rSCAN run on B1 PbS finished: V/N = 26.6 Å^3/atom [measured: volume = 25.86 Å³/atom (120 K, diffraction)]
PET-MAD-S 1.6+D3(BJ) (machine-learned potential) run on hexagonal LiO, at a pressure of 6 GPa finished: V/N = 7.2 Å^3/atom [measured: LiO (P63/mmc) at ambient pressure: volume = 8.37 Å³/atom (diffraction)]
PET-OMAD-S+D3(BJ) (machine-learned potential) run on fluorite CdF2 in Fm-3m, at a pressure of 12 GPa finished: V/N = 11.8 Å^3/atom [measured: CdF2 (Fm-3m) at ambient pressure: volume = 13.03 Å³/atom (diffraction)]
GFN1-xTB (tight binding) run on diamond-cubic Ge in Fd-3m, at 4 GPa finished: V/N = 23.2 Å^3/atom [measured: Ge (Fd-3m) at ambient pressure: volume = 22.64 Å³/atom (298 K, diffraction)]
PBEsol run on L12 Pt3Sn in Pm-3m, +2% biaxial strain in the (001) plane finished: V/N = 16.3 Å^3/atom [measured: unstrained Pt3Sn (Pm-3m): volume = 16.00 Å³/atom (diffraction)]
PBEsol run on B2 YIr in Pm-3m finished: V/N = 19.4 Å^3/atom [measured: volume = 19.65 Å³/atom (diffraction)]
PET-OMAD-S (machine-learned potential) run on Na4BrF3 in Pm-3m finished: V/N = 17.2 Å^3/atom
PET-OMat-S (machine-learned potential) run on Sc2InGaN4 in Cmmm finished: V/N = 11.6 Å^3/atom
PET-MAD-S 1.6 (machine-learned potential) run on NbW2 in I4/mmm finished: V/N = 16.6 Å^3/atom
PBE run on CsCl-type InRh finished: V/N = 17.2 Å^3/atom [measured: volume = 16.32 Å³/atom (diffraction)]
PBEsol run on Ga4SbN3 in P-43m finished: V/N = 15.0 Å^3/atom
PBEsol run on calcite-type ScBO3 in R-3c, at 4.5 GPa finished: V/N = 9.7 Å^3/atom [measured: ScBO3 (R-3c) at ambient pressure: volume = 9.93 Å³/atom (diffraction)]